AM05 run on Rb₂GeS₃ [C2/m] finished: volume = 31.8 Å³ per atom [expt.: volume = 30.40 Å³/atom (296 K, diffraction)]
PBE run on L10 VIr [P4/mmm], (001) in-plane biaxial strain of -0.75% finished: lowest optical phonon at the zone centre (negative if imaginary) = 172.2 cm⁻¹
r²SCAN+rVV10+SOC run on V₆BC₃ [Amm2] finished: volume = 9.2 Å³ per atom
PBEsol run on CdMnSe₂ [C2/m], (010) in-plane biaxial strain of -1% finished: largest spin moment on one atom = 4.119 μB, energy relative to the unstrained cell = 1.456 meV/atom, mean in-plane stress, positive in tension = -1.071 GPa
PBE run on ZrHf₂O₆ [C222] finished: volume = 25.1 Å³ per atom
optB88-vdW run on zincblende Si₀.₅Ge₀.₅ finished: longitudinal speed of sound in a polycrystal = 6.213 km/s, transverse speed of sound in a polycrystal = 3.851 km/s, elastic Debye temperature = 450.0 K
LDA run on Pb₃STe₂ [I4/mmm], (001) in-plane biaxial strain of +1.6% finished: calculated smallest direct gap = 0.354 eV
PBE run on Pt2NiCd [C2/m] finished: density of states within about 0.2 eV of the Fermi level = 1.075 states/eV per atom, mean Fermi velocity = 3.027 10⁵ m/s
PET-OMAD-S (machine-learned potential) run on W3MoO12 [P4], +1% biaxial strain in the (001) plane finished: energy relative to the unstrained cell = 1.116 meV/atom, mean in-plane stress, positive in tension = 1.319 GPa
PBE run on Mg₄ZrN₄ [P4̄3m], (001) in-plane biaxial strain of +1% finished: static dielectric constant = 12.6
PBEsol run on Mg₂CdZnSe₄ [P4/mmm], (110) in-plane biaxial strain of -0.75% finished: volume = 20.2 Å³ per atom
SCAN run on PtNiSi₃ [P3m1] (remark: doubtful: it includes the strain energy of another functional's geometry) finished: formation energy = -0.32 eV per atom
r2SCAN run on ordered Sn₀.₂₅Si₀.₇₅ [Cmcm] finished: shear modulus (Hill average) = 52.94 GPa, Young's modulus (Hill average) = 129.6 GPa, Poisson's ratio (Hill average) = 0.224, Vickers hardness (empirical estimate) = 7.994 GPa, longitudinal speed of sound in a polycrystal = 6.430 km/s
PBEsol run on ordered Hf₀.₆₂₅Zr₀.₃₇₅N [Cm], uniaxial strain ε = -1% along [010] finished: volume = 11.5 Å³ per atom
HSE06@PBE run on ordered Zr₀.₅Hf₀.₅O₂ [P2/c] finished: calculated band gap = 6.01 eV
SevenNet-0+D3(BJ) (machine-learned potential) run on Mg₃CdZn₄O₈ [Pm], [001]–[010] shear strain: +4.5% finished: energy relative to the unstrained cell = 2.904 meV/atom, shear stress = 1.649 GPa
GFN1-xTB (tight binding) run on GeSi₂N₄ [Pm], (001) in-plane biaxial strain of +1.2% finished: calculated band gap = 3.67 eV
PBE run on GaBPSb [R3m] finished: density of states within about 0.2 eV of the Fermi level = 0.346 states/eV per atom, mean Fermi velocity = 9.090 10⁵ m/s
PET-OMat-S (machine-learned potential) run on D022 titanium trialuminide, uniaxial strain ε = -1.6% along [110] finished: energy relative to the unstrained cell = 3.088 meV/atom, uniaxial stress, positive in tension = -4.040 GPa
GLLB-SC run on MgScSe2I [I-4m2], at 6 GPa finished: calculated smallest direct gap = 3.643 eV
PBEsol run on Ti₂V₂Si₃Pd [Pm] finished: density of states within about 0.2 eV of the Fermi level = 0.745 states/eV per atom
PBE run on Ni₃Cu₃Sn₂ [Pm], (001) in-plane biaxial strain of +1.5% finished: lattice constant a = 4.748 Å, lattice constant b = 4.381 Å, lattice constant c = 5.337 Å, density = 9.036 g/cm³, mean distance to the nearest neighbour = 2.606 Å, shortest distance from Sn to its first shell of neighbours = 2.647 Å
PBEsol run on gallium monoselenide, free-standing 2D crystal finished: lowest optical phonon at the zone centre (negative if imaginary) = 54.13 cm⁻¹
r2SCAN run on manganese disulphide [Fd3̄m] (remark: doubtful: it includes the strain energy of another functional's geometry) finished: energy relative to the Pnnm structure = -199.9 meV/atom